Calculated properties

In2PAs (P-4m2), +2% uniaxial strain along [001]; GGA-PBE; volume: 28.2 Å³/atom
zinc-blende GaP (F-43m); GGA-PBE; volume: 20.8 Å³/atom [lab value: volume 20.24 Å³/atom (diffraction)]
lead mercury sulfide (PbHg4S5) (Imm2), -2% (100) biaxial strain; PET-OMat-S (machine-learned potential); volume: 28.2 Å³/atom
N2OSiTi (Cc), -0.5% uniaxial strain parallel to [001]; GGA-PBEsol; volume: 14.1 Å³/atom
GeHf2Si (Pmmm); GGA-PBE; volume: 18.3 Å³/atom
thallium bromide (TlBr) (F-43m); CHGNet 0.3.0 (machine-learned potential); volume: 53.6 Å³/atom [lab value: TlBr (Pm-3m): volume 31.52 Å³/atom (diffraction)]
Ge4Si3Sn (P3m1); GGA-PBE; volume: 23.8 Å³/atom
CInZr2 MAX phase; r²SCAN; volume: 18.4 Å³/atom
hafnium zirconium nitride (HfZr3N4) (P-3m1), ordered P-3m1 structure with 25% unlike-atom pairs; GGA-PBEsol; volume: 11.7 Å³/atom
GeMg2S4Zn (P4mm); PET-OMAD-S (machine-learned potential); volume: 17.4 Å³/atom
AsO3Pb (Fm-3m); AM05; volume: 12.4 Å³/atom
Ge3Si (P3m1), -4.5% (0001) biaxial strain; SevenNet-0 (machine-learned potential); volume: 21.6 Å³/atom
CsCl-type CsAu (Pm-3m), at 4 GPa; PET-OMAD-S+D3(BJ) (machine-learned potential); volume: 28.3 Å³/atom [lab value: CsAu (Pm-3m) at ambient pressure: volume 38.60 Å³/atom (293 K, diffraction)]
IrCo4Al7 intermetallic (Pmmm), -0.5% (001) biaxial strain; PET-OMat-S (machine-learned potential); volume: 14.8 Å³/atom
AlGeO8SiTa (I-4m2), -0.5% (001) biaxial strain; PET-OMat-S (machine-learned potential); volume: 10.3 Å³/atom
calcium tin cadmium oxide (CaSn2CdO4) (Pm), P = 1.5 GPa; MACE-MPA-0 (machine-learned potential); volume: 18.1 Å³/atom
vanadium niobium oxide (VNbO4) (Cmmm); revPBE; volume: 11.3 Å³/atom
tungsten molybdenum sulfide (WMo3S8) (Pmm2), P = 1.5 GPa; PBE+D3(BJ); volume: 16.9 Å³/atom
B2N3Sb (Fmm2); rev-vdW-DF2; volume: 11.3 Å³/atom
gallium indium oxide (GaInO3) (P63/mmc); PET-MAD-S 1.6 (machine-learned potential); volume: 11.5 Å³/atom [lab value: volume 11.42 Å³/atom (diffraction)]
Cd3MgZn2O6 (P31m), -0.5% uniaxial strain along [11-20]; r²SCAN; volume: 13.9 Å³/atom
In2GaBAs4 (I-4); PET-OMAD-S (machine-learned potential); volume: 22.4 Å³/atom
zinc indium sulfide (Zn3In2S6) (P3m1); PET-OMat-S+D3(BJ) (machine-learned potential); volume: 21.4 Å³/atom [lab value: volume 22.29 Å³/atom (diffraction)]
beryllium telluride (BeTe) (F-43m); PET-OMAD-S (machine-learned potential); volume: 22.1 Å³/atom
MnFe5Ni6 (P4/mmm), -3% biaxial strain in the (001) plane; MEAM (force field); volume: 11.1 Å³/atom
scandium indium aluminum nitride (ScInAlN3) (Imm2); MACE-MPA-0 (machine-learned potential); volume: 11.0 Å³/atom
vanadium tin sulfide (VSnS4) (P-3m1); vdW-DF; volume: 22.6 Å³/atom
SeTe7W4 (Pm), -1.5% (001) biaxial strain; LDA; volume: 23.7 Å³/atom
NbV intermetallic (Cmmm), +1.2% (010) biaxial strain; GGA-PBE; volume: 16.0 Å³/atom
Cu2GeSiSr2 (Pmm2), +1% (001) biaxial strain; GGA-PBEsol; volume: 22.7 Å³/atom
molybdenum rhenium sulfide (MoReS4) (P-6m2), P = 4 GPa; PBE+D3(BJ); volume: 16.0 Å³/atom
stannite-type Cu2MgSe4Sn; GGA-PBEsol; volume: 23.6 Å³/atom